Ba2MgC6O6N6 (R-3): calculated and measured properties

Volume. Calculations give 11.54 Å³/atom with HSE06, 11.39 Å³/atom with r2SCAN, 11.94 Å³/atom with MACE-MPA-0 (machine-learned potential), 11.91 Å³/atom with SevenNet-l3i5 (machine-learned potential) and 11.2 Å³/atom with PBEsol. Measurements give 11.37 Å³/atom (153 K, diffraction).

Lattice constant a. Calculations give 6.972 Å with HSE06. In the lab it is 6.979 Å (153 K, diffraction).

Lattice constant c. Calculations give 17.22 Å with HSE06. In the lab it is 16.976 Å (153 K, diffraction).